Compound & Space group & System & Method & Remark & Result & observed \\
\hline
Ta$_{2}$ZrHfO$_{8}$ & Pmmm, orthorhombic & - & MACE-MPA-0 (machine-learned potential) & - & lowest optical phonon at the zone centre (negative if imaginary) 42.74 cm⁻¹ & - \\
AlGaNP & P3m1, trigonal & - & PET-OMat-S (machine-learned potential) & - & lowest optical phonon at the zone centre (negative if imaginary) 121.9 cm⁻¹ & - \\
In$_{2}$Cu & P$\bar{3}$m1, trigonal & under an applied pressure of 1 GPa & PET-MAD-S 1.6 (machine-learned potential) & - & lowest optical phonon at the zone centre (negative if imaginary) 62.88 cm⁻¹ & - \\
c-BN & - & under uniaxial strain of +1.2% in the [110] direction & non-SCC DFTB (tight binding) & - & lowest optical phonon at the zone centre (negative if imaginary) 820.4 cm⁻¹ & - \\
AuAgTe4 & P2/c & +1.5% uniaxial strain along [010] & PET-OMAD-S+D3(BJ) (machine-learned potential) & doubtful: it relaxed to a cell whose proportions differ from the given one's by over 8% & lowest optical phonon at the zone centre (negative if imaginary) 45.71 cm⁻¹ & - \\
CuScSTe & Pmm2, orthorhombic & -3% axial strain along [001] at fixed cross-section & DFT-r2SCAN & - & lowest optical phonon at the zone centre (negative if imaginary) 75.48 cm⁻¹ & - \\
IrRuNa$_{4}$O$_{6}$ & C2, monoclinic & - & SevenNet-l3i5 (machine-learned potential) & - & lowest optical phonon at the zone centre (negative if imaginary) 110.3 cm⁻¹ & - \\
TiCuRbN$_{2}$ & P$\bar{4}$m2, tetragonal & - & DFT-PBEsol & - & lowest optical phonon at the zone centre (negative if imaginary) 66.52 cm⁻¹ & - \\
cubic ZrO$_{2}$ & - & under an applied pressure of 5 GPa & DFT-PBE & - & lowest optical phonon at the zone centre (negative if imaginary) 243.0 cm⁻¹; mean electronic relative permittivity 5.789; long-wavelength refractive index (mean over directions) 2.406; birefringence (extraordinary less ordinary index) 0.000 & ZrO2 (baddeleyite, P21/c) at ambient pressure: size of the birefringence = 0.07 (single crystal, at 589 nm); ZrO2 (cubic, Fm-3m) at ambient pressure: electronic permittivity = 4.8, refractive index = 2.15 (probably yttria-stabilised) \\
TiO2-II & Pbcn & +0.5% uniaxial strain along [001] & GFN1-xTB (tight binding) & - & lowest optical phonon at the zone centre (negative if imaginary) 137.3 cm⁻¹ & - \\
Tl2SiF6 & Fm-3m & -1% biaxial strain in the (111) plane & DFT-PBEsol & - & lowest optical phonon at the zone centre (negative if imaginary) 43.39 cm⁻¹; mean electronic relative permittivity 2.667; long-wavelength refractive index (mean over directions) 1.633; birefringence (extraordinary less ordinary index) -0.002 & unstrained Tl2SiF6 (Fm-3m): refractive index = 1.546 (powder, at 589 nm, grain immersion in white light) \\
cubic perovskite HfSrS$_{3}$ & - & - & MACE-MPA-0 (machine-learned potential) & - & lowest optical phonon at the zone centre (negative if imaginary) -59.72 cm⁻¹ & - \\
AlGa$_{2}$Sb$_{3}$ & Imm2, orthorhombic & under uniaxial strain of +1% in the [100] direction & MACE-MPA-0 (machine-learned potential) & - & lowest optical phonon at the zone centre (negative if imaginary) 60.26 cm⁻¹ & - \\
Ga$_{4}$Se$_{3}$S & P3m1, trigonal & -2.4% isotropic strain within the (0001) plane & SevenNet-l3i5+D3(BJ) (machine-learned potential) & - & lowest optical phonon at the zone centre (negative if imaginary) 16.95 cm⁻¹ & - \\
PtSnS$_{4}$ & C2/m, monoclinic & - & PET-OMat-S+D3(BJ) (machine-learned potential) & - & lowest optical phonon at the zone centre (negative if imaginary) 47.12 cm⁻¹ & - \\
TiSiO$_{4}$ & Cmmm, orthorhombic & - & DFT (LDA) & - & lowest optical phonon at the zone centre (negative if imaginary) 124.7 cm⁻¹ & - \\